Simulation summary

Experimentally, MoP (P-6m2) has a = 3.23, c = 3.207 Å (WC type, hexagonal) and a density of 7.34 g/cm³.
Task: estimate the r2SCAN result for MoP (P-6m2).
Answer: lattice parameter along the a axis 3.237 Å, cell length c 3.180 Å, crystallographic density Dx 7.304 g/cm^3, mean distance to the closest neighbouring atom 2.454 Å and smallest separation between any molybdenum atom and another atom 2.454 Å

In the lab, CdTe (F-43m) shows a volume of 34.01 Å³/atom (diffraction).
Q: What does PET-MAD-S 1.6 (machine-learned potential) give for wurtzite cadmium telluride (P63mc, hexagonal)?
A: The volume per atom is 35.2 Å³/atom.